| crystal | space group | system | functional | remark | average volume per atom [A^3/atom] | measured |
|---|---|---|---|---|---|---|
| Hg5MgSe4Te2 | P3m1, No. 156 | - | r²SCAN+SOC | - | 30.8 | - |
| NaMgAs (sodium magnesium arsenide) | P4/nmm, No. 129 | - | CAM-B3LYP | - | 22.4 | volume 23.18 Å³/atom (diffraction) |
| TiN (titanium nitride) | P63/mmc, No. 194 | initially NiAs-type | r2SCAN | - | 9.8 | TiN (Fm-3m): volume 9.51 Å³/atom (diffraction) |
| Ag2PbSiSTe3 | Cm, No. 8 | - | PBEsol | - | 28.0 | - |
| ordered Ru2Ge0.5Si0.5 | P4/mmm, No. 123 | - | r²SCAN-L | - | 15.3 | - |
| Zn6TiO8 (zinc titanium oxide) | Fm-3m, No. 225 | under uniaxial strain of +1.5% in the [111] direction | r2SCAN | - | 10.4 | - |
| ordered PdSi0.75Ge0.25 | Pm, No. 6 | - | SevenNet-0 (machine-learned potential) | doubtful: it relaxed to a cell whose proportions differ from the given one's by over 8% | 15.3 | - |
| HfNbN2 (hafnium niobium nitride) | P-3m1, No. 164 | - | optB88-vdW | - | 11.2 | - |
| Al-Ag compound AlAg2 | I4/mmm, No. 139 | - | HSE06 | - | 16.6 | - |
| ordered Cd0.25Zn0.75O | R3m, No. 160 | -1.6% isotropic strain within the (11-20) plane | HSE06 | - | 12.7 | - |
| ordered K0.5Rb0.5IO3 | Pm, No. 6 | - | r²SCAN+rVV10 | - | 17.6 | - |
| AuZn2Ga | R3m | - | r2SCAN | - | 17.4 | - |
| L12 AlNi3 | - | +1.6% isotropic strain within the (001) plane | HSE06 | - | 11.2 | - |
| Ca-Hf-Zr-Bi compound Ca3HfZr2Bi6 | C2/m, No. 12 | - | HSE06 | - | 29.8 | - |
| CuSnF6 (copper tin fluoride) | P-1, No. 2 | under uniaxial strain of -3% in the [010] direction | r2SCAN | - | 12.9 | unstrained CuSnF6 (P-1): volume 13.44 Å³/atom (diffraction) |
| TlMgBiBr6 | P312 | - | PBEsol | - | 34.5 | - |
| In-Sn-Bi compound InSnBi | F-43m, No. 216 | - | PBEsol | - | 32.4 | - |
| ordered AgCl0.75Br0.25 | Pm-3m, No. 221 | - | vdW-DF-cx | - | 21.1 | - |
| CaSr2Br6 | R-3m | - | rVV10 | - | 35.0 | - |
| HfTiGe4 | Amm2 | - | r2SCAN | - | 17.0 | - |
| CaTlO6Cl | P312 | - | PBEsol | - | 12.6 | - |
| Ni-Ir compound Ni2Ir | P-6m2, No. 187 | - | r2SCAN | doubtful | 12.2 | - |
| Ca-Cu-Al compound Ca2CuAl3 | R-3m, No. 166 | - | r²SCAN+SOC | - | 20.0 | - |
| SnHfO3 (tin hafnium oxide) | R3m, No. 160 | - | MACE-MPA-0 (machine-learned potential) | - | 14.9 | - |